Simulation summary

Compound, Symmetry, Case, Functional, Remark, Result, experiment
trigonal LuYO3, "P3m1, #156", -, DFT-LDA, -, incompressibility 173 GPa, -
orthorhombic CoFe, "Cmmm, #65", -, DFT (PBE), -, average volume per atom 11.4 Å³ per atom, CoFe (Pm-3m): volume 11.66 Å³/atom (diffraction)
hexagonal InGaO3, "P6_3/mmc, #194", -0.8% isotropic strain within the (0001) plane, PBE0@PBE, -, theoretical energy band gap 3.64 eV, "unstrained InGaO3 (β-Ga2O3 type, C2/m): band gap 3.3 eV (approximate)"
cubic SrCaHfAlO6, "F-43m, #216", -, PET-OMat-S (machine-learned potential), without LO-TO splitting, highest optical phonon frequency at Γ 800 cm⁻¹, -
WSSe, -, 2D sheet, HSE06 hybrid DFT, doubtful, ionization energy 6.15 eV, -
tetragonal InPS4, "I-4, #82", at p = 2 GPa, PBEsol+D3(BJ), -, theoretical energy band gap 2.24 eV, InPS4 (I-4) at ambient pressure: band gap 3.44 eV
tetragonal Ba3HfTi2O9, "P4/mmm, #123", -, rSCAN, -, theoretical energy band gap 2.08 eV, -
Ni3Si, Pm-3m, -, r2SCAN meta-GGA, -, average volume per atom 10.4 Å³ per atom, -
Ga3AlP2Sb2, I212121, -, PET-OMat-S (machine-learned potential), -, average volume per atom 25.2 Å³ per atom, -
trigonal YAlN2, "P3m1, #156", -, DFT (PBE), -, m_h* (harmonic average over directions) 2.150 m0, -
trigonal MoNb2CN2, "P3m1, #156", -, PET-OMAD-S (machine-learned potential), -, lowest Γ-point phonon frequency excluding acoustic modes (imaginary reported as negative) 84.36 cm⁻¹, -
tetragonal TaCuAl2, "I-4m2, #119", -, vdW-DF-C09, -, electronic DOS g(E_F) 0.711 states/eV per atom; mean Fermi speed 3.642 10⁵ m/s, -
cubic cobalt gallate, "Fd-3m, #227", -1% [110] uniaxial strain, revPBE, -, largest local spin magnetic moment μ_spin 2.613 Bohr magnetons, -
rhombohedral Zn3Ga2O6, "R3m, #160", +2% isotropic strain within the (0001) plane, MACE-MPA-0 (machine-learned potential), -, average volume per atom 11.9 Å³ per atom, -
hexagonal Li2Ag, "P6/mmm, #191", -, WC, -, theoretical energy band gap 0.00 eV, -
In3ScO6, R3, -, MACE-MPA-0 (machine-learned potential), without LO-TO splitting, highest optical phonon frequency at Γ 584 cm⁻¹, -
Lu2F3Cl3, P-6m2, -, PET-MAD-S 1.6 (machine-learned potential), -, lowest Γ-point phonon frequency excluding acoustic modes (imaginary reported as negative) -151.6 cm⁻¹, -
monoclinic H2CdSiO4, "Pm, #6", -, MACE-MPA-0 (machine-learned potential), without LO-TO splitting, highest optical phonon frequency at Γ 2894 cm⁻¹, -
trigonal GaAl2As2Sb, "P3m1, #156", -, DFT (PBEsol), -, lowest Γ-point phonon frequency excluding acoustic modes (imaginary reported as negative) 48.54 cm⁻¹, -
tetragonal MgAg2SiTe4, "I-4, #82", -, PBEsol+D3(BJ), -, theoretical energy band gap 0.80 eV, -
4H-silicon carbide, -, -3% isotropic strain within the (0001) plane, DFT-LDA, -, average volume per atom 9.6 Å³ per atom, unstrained SiC (R3m): volume 10.33 Å³/atom (diffraction)
rhombohedral ordered Hg0.5Zn0.5S, "R3m, #160", -1.6% isotropic strain within the (11-20) plane, DFT (PBEsol), -, cell parameter along the c axis 19.35 angstrom; density 6.268 g/cm^3; average nearest-neighbour interatomic distance 2.360 angstrom; shortest Zn nearest-neighbour distance 2.292 angstrom; maximum distance from Zn to its first-shell neighbors 2.381 angstrom; strain along the (11-20) plane normal 1.661 %, -
orthorhombic Th2CoN3, "Immm, #71", -, MACE-MPA-0 (machine-learned potential), -, average volume per atom 14.2 Å³ per atom, -
trigonal HfSiC2, "P3m1, #156", -, PET-MAD-S 1.6 (machine-learned potential), -, ΔE_f -0.22 eV atom⁻¹, -